Computed values

At the PBEsol level, Sr2InSi in Amm2 shows an average DOS within approximately ±0.2 eV of the Fermi level of 0.373 states/eV per atom, a ⟨v_F⟩ of 3.583 10⁵ m/s, an isotropic shear modulus μ (Hill approximation) of 25.92 GPa, an E_VRH of 63.23 GPa, a direction-averaged Drude plasma frequency of 2.099 eV and a product of resistivity and electron mean free path, averaged over directions of 45.47 10⁻¹⁶ Ω m².
According to MS0, LuZrF₆ in Fm3̄m has an atomic volume of 19.0 Å³ per atom.
At the HSE06+D3 level, CaAgSeI in R3̄m shows an atomic volume of 29.6 Å³ per atom.
According to LDA, Ta₂NbAsP₂ in Amm2 (under uniaxial strain of -1% in the [001] direction) has an atomic volume of 15.7 Å³ per atom.
According to r2SCAN, Zr₃Pt₆Fe₂Co in C2/m has an atomic volume of 15.6 Å³ per atom.
According to PBEsol+SOC, TiNi3Al2 in P4/mmm has an average DOS within approximately ±0.2 eV of the Fermi level of 0.822 states/eV per atom.
According to BEEF-vdW, Zr6Al2GaC3 in C2/m has an atomic volume of 17.2 Å³ per atom.
According to PET-MAD-S 1.6 (machine-learned potential), TaAgCu2 in Fm-3m has a B_0 of 162 GPa.
At the r2SCAN level, Mg2AgGaSe4 in I-42m (+3.38% shear strain between [100] and [001]) shows an E(ε) − E(0) of 2.255 meV atom⁻¹ and a stress in shear of 0.836 GPa.
According to r2SCAN, L12 TiPt3 in Pm-3m (remark: doubtful) has an average DOS within approximately ±0.2 eV of the Fermi level of 0.385 states/eV per atom.
According to WC, NbIr₂Ga in I4/mmm (remark: doubtful: it includes the strain energy of another functional's geometry) has a ΔH_f of -0.55 eV per atom.
At the HSE06 level, Nb₃VP₄ in P3m1 (remark: without LO-TO splitting) shows a highest-frequency Γ mode without LO–TO splitting of 427 1/cm.
At the PBEsol level, K₂Se (dipotassium selenide) in Pnma (remark: without LO-TO splitting) shows a highest-frequency Γ mode without LO–TO splitting of 156 1/cm.
According to PET-OMAD-S (machine-learned potential), BeCdSi₂As₄ in I4̄ (-2.25% axial strain along [001] at fixed cross-section) (remark: without LO-TO splitting) has a highest-frequency Γ mode without LO–TO splitting of 500 1/cm.
Experimentally, unstrained SiO2 (P3221) has a volume of 12.58 Å³/atom (298 K, diffraction). At the non-SCC DFTB (tight binding) level, β-cristobalite silicon dioxide in I4̄2d (under uniaxial strain of +3% in the [100] direction) shows an atomic volume of 14.6 Å³ per atom.
According to r²SCAN+rVV10, Mg₂Zn₃S₄Se in Imm2 has an atomic volume of 21.2 Å³ per atom.
According to LDA, Sc₄PAsBi₂ in P2/m (pressure: 0.5 GPa) has an atomic volume of 21.5 Å³ per atom.
At the PBEsol level, W5Mo3 in Pm shows a B_0 of 301 GPa.
According to PBEsol, ScRhCuMg in F4̄3m has a Debye temperature derived from elastic moduli of 318.8 K.
According to optB86b-vdW, CaMgAu₂Sn in I4̄m2 (keeping the SrMgAu₂Sn lattice) has an average DOS within approximately ±0.2 eV of the Fermi level of 0.541 states/eV per atom.
According to PBEsol, PbCrF₆ in R3̄m has a single-crystal elastic constant C13 of 45.20 GPa, a single-crystal elastic constant C33 of 137.6 GPa, a single-crystal elastic constant C44 of 18.08 GPa, a largest on-site spin moment of 1.707 Bohr magnetons, a polycrystalline Poisson's ratio ν (Hill average) of 0.373 and a longitudinal wave speed c_L in a polycrystal of 3.889 km s⁻¹.
According to SevenNet-0 (machine-learned potential), TiNbNi in Ima2 has a lowest optical phonon frequency at Γ (imaginary shown as negative) of 89.22 1/cm.
According to HSE06+D3(BJ), SnZr₃SSe₇ in P3m1 has an effective mass of electrons of 0.44 m₀.
At the PET-OMat-S (machine-learned potential) level, NiAgIn₄ in P4/mmm (remark: without LO-TO splitting) shows a highest-frequency Γ mode without LO–TO splitting of 172 1/cm.